1. Ca2ThTe4 (Cmmm): r2SCAN+D3(BJ)-ATM calculated band gap 1.71 eV
2. Ga3VO7 (R3m), +2% biaxial strain in the (11-20) plane, other dimensions held: PBEsol+U calculated band gap 3.20 eV
3. Ba2SnGe (Amm2), under biaxial strain of +1.5% in the (001) plane: HSEsol calculated band gap 0.00 eV
4. Mg3BN3 (magnesium boron nitride) (P4/mmm), P = 4 GPa: PBEsol (remark: doubtful: the gap is so narrow that the bands may be crossed or inverted) calculated band gap 0.13 eV
5. Cd3HgSe2STe (Cm): r2SCAN calculated band gap 0.43 eV
6. Ag2SnH6 (Fm-3m): MGGAC calculated band gap 0.16 eV
7. KAgCl2 (R-3m), on the lattice of KAuCl2: HSE06 calculated band gap 5.00 eV
8. CaRhSn3 (I4mm): r2SCAN calculated band gap 0.00 eV
9. rocksalt strontium oxide, +2.4% biaxial strain in (110), no Poisson relaxation: r2SCAN calculated band gap 3.71 eV; vs experiment: unstrained SrO (rock-salt, Fm-3m): band gap 5.9 eV
10. KNaCdO2 (C2/m): B3LYP calculated band gap 2.73 eV
11. RbKBr2F2 (Cmcm): PBEsol calculated band gap 2.11 eV
12. In4NP3 (Cm), cell parameters taken from In4NAs3: r2SCAN calculated band gap 0.00 eV
13. chalcopyrite zinc silicon nitride, under biaxial strain of +1% in the (110) plane: HSE06 calculated band gap 4.59 eV
14. Ti4S5Se3 (Pm), on the lattice of Zr4S5Se3: rVV10 (remark: doubtful: a control may not isolate what it is meant to, or may not be quite as described) calculated band gap 0.37 eV
15. YScV2O8 (I-4m2): HSE06 calculated band gap 4.28 eV
16. Ge5Si3 (Pm), under biaxial strain of +3.6% in the (001) plane: r2SCAN (remark: doubtful: the gap is so narrow that the bands may be crossed or inverted) calculated band gap 0.07 eV
17. HgSb2 (P-3m1): HSE06 calculated band gap 0.00 eV
18. Cs4TlCl5 (I4): MS-B86bl calculated band gap 4.68 eV
19. InSeH (P-1): HSEsol calculated band gap 0.00 eV
20. Rb2CdF2I2 (I4/mmm): HSE06 calculated band gap 3.69 eV
21. Cu2ZnSnSeS3 (Cm): HSE06 calculated band gap 0.94 eV
22. In4PSb3 (R3m), under biaxial strain of -3% in the (0001) plane: r2SCAN calculated band gap 0.00 eV
23. SrCoO6Br (P312): mTASK calculated band gap 2.34 eV
24. HgCdSe2 (R3m): r2SCAN+rVV10 calculated band gap 0.00 eV
25. SrCaMgP2 (Cmc2_1): HISS calculated band gap 2.17 eV
26. cubic double perovskite Sr2MnTeO6: HSE06 (remark: not the ground state) calculated band gap 2.16 eV
27. Al2Te2ClBr (Cm): PBEsol+D3(BJ)-ATM calculated band gap 1.98 eV
28. In3AlP2As2 (Amm2): HSE06 calculated band gap 1.29 eV
29. ZrPt2S2Te4 (P3m1), +2.25% biaxial strain in (0001), no Poisson relaxation: r2SCAN+rVV10+SOC calculated band gap 0.00 eV
30. CoGe (cobalt monogermanide) (Pnma), under biaxial strain of -2% in the (010) plane: MS-B86bl calculated band gap 0.00 eV; vs experiment: unstrained CoGe (P213): band gap 0 eV (metallic, no gap)
31. MoZn3Ga3 (R-3m): HSE06 calculated band gap 0.00 eV
32. Cs2KLa3Se6 (C2/m): HISS+SOC calculated band gap 3.12 eV